formula & space group & case & theory & remark & result & experiment \\
\hline
hexagonal yttrium disilicide & - & +1.6% uniaxial deformation along [0001], cell otherwise fixed & DFT-HSE06 & without LO-TO splitting & highest zone-center phonon 417 cm⁻¹ & - \\
Si7C & Pmm2 & -2.4% uniaxial strain along [100], other dimensions held & DFT-HSE06 & - & energy relative to the unstrained cell 5.175 meV/atom; uniaxial stress, positive in tension -4.163 GPa & - \\
cesium pentafluoroaluminate & P4/mmm, tetragonal & - & PET-MAD-S 1.6+D3(BJ) (machine-learned potential) & - & lowest optical phonon at the zone centre (negative if imaginary) 61.50 cm⁻¹ & - \\
cesium oxide & Fm$\bar{3}$m, cubic & constrained to the Rb$_2$O lattice & PBE0-1/3 & - & calculated smallest direct gap 4.444 eV & unstrained Cs2O (R-3m): smallest direct gap = 2.2 eV (powder, 4.2 K, optical absorption) \\
Hg3ZnTe4 & Pm & -2.4% uniaxial strain along [100] & Stillinger-Weber (force field) & - & lowest optical phonon at the zone centre (negative if imaginary) 38.94 cm⁻¹ & - \\
B$_6$P$_2$AsSb$_3$ & P3m1, trigonal & (10$\bar{1}$0) biaxial strain, ε = -0.8% & PET-MAD-S 1.6 (machine-learned potential) & without LO-TO splitting & highest zone-center phonon 783 cm⁻¹ & - \\
La$_4$Sc & R$\bar{3}$m, rhombohedral & - & HSE03 & - & volume 35.5 Å³ per atom & - \\
ordered Mg$_{0.5}$Zn$_{0.5}$O & R$\bar{3}$m, rhombohedral & - & DFT (LDA) & - & volume 9.2 Å³ per atom & - \\
Sn2Si & P-3m1 & - & DFT-r2SCAN & - & density 4.908 g/cm³; mean distance to the nearest neighbour 2.653 Å; lattice constant a 4.374 Å; lattice constant c 10.84 Å; mean distance from the Sn site to its 4 nearest neighbours 2.746 Å & - \\
Ca$_3$AsBrCl$_2$ & P4/mmm, tetragonal & - & PET-OMAD-S (machine-learned potential) & - & elastic constant C44 19.07 GPa; Poisson's ratio (Hill average) 0.231; longitudinal speed of sound in a polycrystal 4.917 km/s; transverse speed of sound in a polycrystal 2.909 km/s; elastic Debye temperature 319.4 K & - \\
V$_6$PtIn & Pm$\bar{3}$, cubic & - & MS-PBEl & - & formation energy -0.21 eV per atom & - \\
In$_2$ZrF$_6$ & P$\bar{3}$m1, trigonal & (0001) biaxial strain, ε = -2.4% & DFT (LDA) & - & volume 15.9 Å³ per atom & - \\
BaHfV2O8 & P-3m1 & - & DFT-r2SCAN & - & lowest optical phonon at the zone centre (negative if imaginary) 23.96 cm⁻¹; mean electronic relative permittivity 3.616; long-wavelength refractive index (mean over directions) 1.901; birefringence (extraordinary less ordinary index) -0.072 & - \\
SrAgCuGe$_2$ & I$\bar{4}$m2, tetragonal & - & AM05 & doubtful: it includes the strain energy of another functional's geometry & formation energy -0.35 eV per atom & - \\
Ta2CrFe & Fm-3m & +3% biaxial strain in the (001) plane, other dimensions held & TM & - & calculated band gap 0.00 eV & - \\
ordered In$_{0.5}$Al$_{0.5}$N & P3m1, trigonal & (11$\bar{2}$0) biaxial strain, ε = +0.5% & DFT-r2SCAN & - & energy relative to the unstrained cell 0.653 meV/atom; mean in-plane stress, positive in tension 1.669 GPa & - \\
ordered Sn$_{0.25}$Ge$_{0.125}$Si$_{0.625}$ & P$\bar{4}$2m, tetragonal & - & DFT-HSE06 & - & lowest optical phonon at the zone centre (negative if imaginary) 78.54 cm⁻¹ & - \\
BaSnS$_2$ & Pm, monoclinic & - & DFT-r2SCAN & - & electron effective mass 0.35 electron masses & - \\
PdPt5 & C2/m & - & DFT-PBEsol & - & volume 14.9 Å³ per atom & - \\
BaSrAgBi & F$\bar{4}$3m, cubic & at 4 GPa & DFT-HSE06 & - & calculated band gap 0.16 eV & - \\
ordered Hf$_{0.25}$Zr$_{0.25}$Ti$_{0.5}$NiGe & Pm, monoclinic & - & r2SCAN+rVV10 & - & volume 15.6 Å³ per atom & - \\
AuMnS2 & R-3m & - & DFT-HSE06 & doubtful: it relaxed to a cell whose proportions differ from the given one's by over 8% & volume 20.8 Å³ per atom & - \\
AgY$_2$ & P4/mmm, tetragonal & - & DFT-PBEsol & - & volume 25.8 Å³ per atom & - \\
Sc$_2$AlN$_3$ & I4/mmm, tetragonal & ε_[001] = +2.25%, uniaxial & PBE0-1/3 & - & calculated band gap 2.75 eV & - \\
MgZnCd2Te3Se & Cm & - & DFT-PBEsol & doubtful & mean electronic relative permittivity 7.888; long-wavelength refractive index (mean over directions) 2.809 & - \\
Cd$_2$SnSe$_2$S$_2$ & Fmm2, orthorhombic & - & DFT-r2SCAN & - & hole mass (harmonic mean over directions) 0.475 m_e; highest zone-centre vibration of the computed cell 337.4 cm⁻¹; energy of mixing from Cd2SnSe4 and Cd2SnS4 in the I-42m structure 1.014 meV/atom & - \\
Sr4Zn & Pm-3m & on the lattice of Sr4Ag & DFT-PBEsol & without LO-TO splitting & highest zone-center phonon 156 cm⁻¹ & - \\
Hf$_3$NbC$_2$Si$_2$ & P3m1, trigonal & - & PET-OMat-S (machine-learned potential) & - & formation energy -0.76 eV per atom & - \\
omega-niobium & P6/mmm, hexagonal & - & DFT (LDA) & - & density of states within about 0.4 eV of the Fermi level 0.957 states/eV per atom & - \\
Cu$_2$Ga$_2$S$_5$ & P$\bar{3}$m1, trigonal & - & optB88-vdW & - & volume 19.3 Å³ per atom & - \\
MgRh$_2$Ga & Fm$\bar{3}$m, cubic & - & r2SCAN+SOC & - & volume 13.9 Å³ per atom & - \\
HgSbO$_2$I & P2$_1$/m, monoclinic & - & DFT-PBEsol & - & transverse speed of sound in a polycrystal 1.428 km/s; elastic Debye temperature 166.5 K & - \\